First-principles data

rigid-ion Morse (force field) predicts that ecandrewsite (zinc metatitanate) (uniaxially strained by +1.6% along [11-20]) has an energy relative to the unstrained cell of 2.028 meV/atom and a uniaxial stress, positive in tension of 3.907 GPa.
rev-vdW-DF2 predicts that NbWTe4 in P-6m2 (+1.2% uniaxial strain along [1-100]) has a theoretical band gap of 0.00 eV.
PBEsol predicts that ZnN2O6 in Pa-3 has a volume of 11.6 Å³/atom.
PBEsol predicts that tetragonal ZrPCl in P-4m2, #115 (pressure: 1 GPa) has a theoretical smallest direct gap of 0.671 eV.
PBEsol gives SiGe5N8 in Pm (-1.2% biaxial strain in the (001) plane) a longest distance from Si to its first shell of neighbours of 1.773 Å and a strain normal to the (001) plane of 1.024 %.
RPBE predicts that rhombohedral CuNiCo3 in R3m, #160 (uniaxially strained by +1.6% along [0001]) has a density of states within about 0.2 eV of the Fermi level of 0.911 states/eV per atom, a spin polarisation near the Fermi level of -65.60 % and a largest spin moment on one atom of 1.645 μB.
PBEsol predicts that orthorhombic Al2InAs3 in C222, #21 (uniaxially strained by +1.6% along [010]) has a volume of 24.6 Å³/atom.
RPBE predicts that cubic Co3VN in Pm-3m, #221 (+1.5% biaxial strain parallel to (001)) has a net moment of 0.98 μB/atom.
PBE+D3(BJ) gives Hg2AsF in P-6m2 (remark: doubtful) a mean Fermi velocity of 6.445 10⁵ m/s.
PBEsol gives Fe2CoNi in P4/mmm (remark: doubtful) a density of states within about 0.4 eV of the Fermi level of 1.079 states/eV per atom and a spin polarisation near the Fermi level of -68.50 %.
LAK gives orthorhombic Al6TaTi in Cmmm, #65 ((010) in-plane biaxial strain of +3%, no out-of-plane cell relaxation) a theoretical band gap of 0.00 eV.
LDA gives Se in P3121 (-2% uniaxial strain along [11-20]) an energy relative to the unstrained cell of 1.145 meV/atom and a uniaxial stress, positive in tension of -0.759 GPa.
PBE predicts that rhombohedral HgCd6Te7 in R3m, #160 (uniaxially strained by -1.5% along [0001]) has an energy relative to the unstrained cell of 1.220 meV/atom and a uniaxial stress, positive in tension of -0.700 GPa.
PBE predicts that TiWNi2Si4 in P2/m (at 2 GPa) has a longest distance from Ni to its first shell of neighbours of 2.463 Å and a change in volume of -1.269 %.
PBEsol gives In3GaP4 in Amm2 (+0.75% biaxial strain in the (001) plane) a theoretical smallest direct gap of 0.532 eV. Measurements on In0.75Ga0.25P (P63mc) find a band gap of 1.6 eV (nanostructure, 10 K, photoluminescence assigned to band-to-band emission).
r²SCAN gives orthorhombic Pt2SiGe in Pmc21, #26 a density of states within about 0.2 eV of the Fermi level of 0.218 states/eV per atom.